rhombohedral ordered PbZr0.5Ti0.5O3 [R3m, rhombohedral], biaxial ε∥ = +1.6%, (0001) plane
functional: WC
harmonic average of the effective mass of holes over crystal directions: 0.634 m_e

tetragonal PbZrBa2O6 [P4/mmm, tetragonal], uniaxial [001] strain of +1%
functional: DFT (r2SCAN)
energy relative to the unstrained structure: 1.097 meV/atom
uniaxial normal stress (compression negative): 2.270 GPa

HfZrTi2O8 [Pm], -1% uniaxial strain along [001]
functional: DFT-PBE
energy relative to the unstrained structure: 0.197 meV/atom
uniaxial normal stress (compression negative): -0.326 GPa

ordered Sn0.5Ge0.5Bi2Se4, two-dimensional crystal, +0.5% in-plane biaxial strain
functional: DFT (r2SCAN)
remark: doubtful
E_vac − E_CBM: 5.8 eV

HgZnSeTe [R3m]
functional: DFT-PBE
remark: doubtful
polycrystalline shear modulus in the Voigt-Reuss-Hill approximation: 13.68 GPa
polycrystalline Young's modulus (Hill): 36.91 GPa
elastic tensor component C11: 57.86 GPa
elastic tensor component C12: 31.99 GPa
elastic tensor component C13: 28.15 GPa
elastic tensor component C33: 75.31 GPa

orthorhombic Ta2O5 [Cmmm, orthorhombic], biaxial ε∥ = -2%, (100) plane
functional: DFT-PBE
calculated E_gap: 2.2 eV
measured: unstrained Ta2O5 (phase not stated): band gap 3.9 eV

monoclinic NiPtGeSi [P21/m, monoclinic], biaxial ε∥ = -2.25%, (100) plane
functional: PW91
N(E) within ~0.2 eV of EF: 0.320 states/eV per atom

rhombohedral ordered In0.8Ga0.2P0.4As0.6 [R3m, rhombohedral], biaxial ε∥ = +0.5%, (11-20) plane
functional: DFT-PBEsol
volume per atom: 26 Å³ per atom

tetragonal Co2B [I4/mcm, tetragonal], under biaxial strain of +3% in the (001) plane, other dimensions fixed
functional: PET-OMat-S (machine-learned potential)
energy relative to the unstrained structure: 27.36 meV/atom
average of the two in-plane principal stresses (tension taken as positive): 15.70 GPa

argutite (GeO2), under an applied pressure of 5 GPa
functional: DFT-PBE
volume per atom: 10 Å³ per atom
measured: GeO2 (P42/mnm) at ambient pressure: volume 9.22 Å³/atom (diffraction)

hexagonal TlFe3Te3 [P63/m, hexagonal], +2.4% strain along the [0001] axis, no transverse cell relaxation
functional: DFT-PBE
N(E) within ~0.4 eV of EF: 0.641 states/eV per atom
spin polarisation of the electronic states near the Fermi level: 36.13 %
maximum site-projected spin moment: 2.194 μB
energy relative to the unstrained structure: 2.706 meV/atom
uniaxial normal stress (compression negative): 1.716 GPa

monoclinic ordered Sn0.125Si0.875C [Pm, monoclinic]
functional: PET-OMAD-S+D3(BJ) (machine-learned potential)
bulk modulus K: 208 GPa

hexagonal ordered Hf0.5Zr0.5 [P-6m2, hexagonal], under an applied pressure of 3 GPa
functional: DFT-PBE
remark: without LO-TO splitting
highest-frequency Γ mode without LO–TO splitting: 138 cm-1

rhombohedral ZnSiO3 [R32, rhombohedral]
functional: DFT-PBE
calculated direct band gap: 3.359 eV

SnSi2O6 [C222], +1.5% biaxial strain in the (001) plane
functional: DFT-PBEsol
volume per atom: 16 Å³ per atom

orthorhombic SnHfS4 [Imma, orthorhombic]
functional: DFT-PBE
harmonic average of the effective mass of holes over crystal directions: 0.464 m_e

orthorhombic KNa2S3 [Amm2, orthorhombic]
functional: PET-MAD-S 1.6 (machine-learned potential)
polycrystalline shear modulus in the Voigt-Reuss-Hill approximation: 10.84 GPa
polycrystalline Young's modulus (Hill): 28.39 GPa

rhombohedral FeBiO3 [R3m, rhombohedral]
functional: DFT (r2SCAN)
N(E) within ~0.2 eV of EF: 0.354 states/eV per atom
spin polarisation of the electronic states near the Fermi level: -41.89 %
maximum site-projected spin moment: 3.803 μB
measured: FeBiO3 (R3c): ordered moment 3.8 μB (for Fe, approximate)

hexagonal TiSrO3 [P63/mmc, hexagonal]
functional: PBE0
calculated E_gap: 4.1 eV
measured: TiSrO3 (perovskite): band gap 3.2 eV (approximate value)

hexagonal Ga4Ag [P-6m2, hexagonal], in the AgAl4 lattice
functional: DFT (LDA)
N(E) within ~0.2 eV of EF: 0.324 states/eV per atom

SrPbRu2O6 [I-42m], +1% biaxial strain in the (110) plane
functional: DFT-PBEsol
magnetization M: 0.3 μB/atom

Ga4Al2SbPAs4 [C2], -1% biaxial strain in the (001) plane
functional: DFT (LDA)
harmonic average of the effective mass of holes over crystal directions: 0.112 m_e

CsLiNb2O6 [R3m]
functional: vdW-DF-C09
average electron effective mass: 1.43 m_e

monoclinic ordered Hf0.5Zr0.5NiSi2 [Pm, monoclinic], biaxial ε∥ = +1.5%, (001) plane
functional: DFT (LDA)
lattice parameter a: 5.199 angstrom
lattice parameter b: 3.873 angstrom
length of lattice vector c: 5.501 angstrom
mass per unit volume: 7.486 g/cm³
average nearest-neighbour interatomic distance: 2.437 angstrom
minimum first-shell distance around Ni: 2.335 angstrom

trigonal InSbNAs [P3m1, trigonal], in the InGaNAs lattice
functional: DFT (LDA)
N(E) within ~0.2 eV of EF: 0.358 states/eV per atom

tetragonal ordered Zr0.5Ti0.5O2 [I-4m2, tetragonal], under biaxial strain of +1.6% in the (001) plane, other dimensions fixed
functional: DFT-PBEsol
calculated E_gap: 2.1 eV
measured: unstrained Zr0.5Ti0.5O2 (alloy, Pbcn): band gap 3.65 eV (diffuse reflectance at room temperature)

trigonal GeZr2O6 [P-3m1, trigonal]
functional: MACE-MPA-0 (machine-learned potential)
volume per atom: 11 Å³ per atom

alpha-quartz SiO2
functional: MACE-MPA-0 (machine-learned potential)
elastic tensor component C44: 52.26 GPa
ν_VRH: 0.069
longitudinal wave velocity of the polycrystalline aggregate: 6.065 km/s
isotropic aggregate VS: 4.128 km/s
Debye temperature derived from elastic moduli: 564.4 K
measured: C44 58.65 GPa (α-quartz, single crystal, 298 K, constant electric field), Poisson's ratio 0.08 (quartz, isotropic mean value for mineral), longitudinal speed of sound 5.73 km/s (quartz, natural quartz), transverse speed of sound 4.09 km/s (295 K, Voigt-Reuss-Hill average of measured elastic constants), Debye temperature 574 K (low quartz, from elastic constants, from averaged shear and compressional velocities)

tetragonal ordered Mg0.6Cd0.4O [I4/mmm, tetragonal]
functional: SevenNet-l3i5 (machine-learned potential)
volume per atom: 12 Å³ per atom

TiS2 [P-3m1], +1.5% biaxial strain in the (0001) plane
functional: PBE+D3(BJ)
average Fermi velocity: 2.997 10⁵ m/s
energy relative to the unstrained structure: 3.724 meV/atom
average of the two in-plane principal stresses (tension taken as positive): 2.447 GPa

Cu2Sc2S3Se [C2], -3% uniaxial strain along [100], other dimensions held
functional: CHGNet 0.3.0 (machine-learned potential)
energy relative to the unstrained structure: 1.210 meV/atom
uniaxial normal stress (compression negative): -1.078 GPa

HfTa2C3 [P-3m1], -3.6% biaxial strain in the (0001) plane, other dimensions held
functional: SevenNet-0 (machine-learned potential)
energy relative to the unstrained structure: 64.46 meV/atom
average of the two in-plane principal stresses (tension taken as positive): -26.41 GPa